Calculated properties

crystal, symmetry, observed, functional, remark, volume per atom [Å3/atom]
monoclinic CuP2, P2_1/c, volume 16.14 Å³/atom (diffraction), PBEsol, -, 15.6
Co3InN, Pm-3m, -, SevenNet-l3i5 (machine-learned potential), -, 11.4
monoclinic ordered Ga0.25Al0.75Sb, Pm, -, PET-MAD-S 1.6 (machine-learned potential), -, 29.4
LiBiO3, R-3c, -, vdW-DF, -, 13.2
tetragonal HfSnSi2O8, I-4m2, -, PBE, -, 11.1
monoclinic TaNbV2O10, Pm, -, PBEsol, doubtful: it relaxed to a cell whose proportions differ from the given one's by over 8%, 15.4
tetragonal Al3As2P, I-4m2, -, PET-MAD-S 1.6+D3(BJ) (machine-learned potential), -, 21.8
ZrSiC2, P63mc, -, MACE-MPA-0 (machine-learned potential), -, 13.3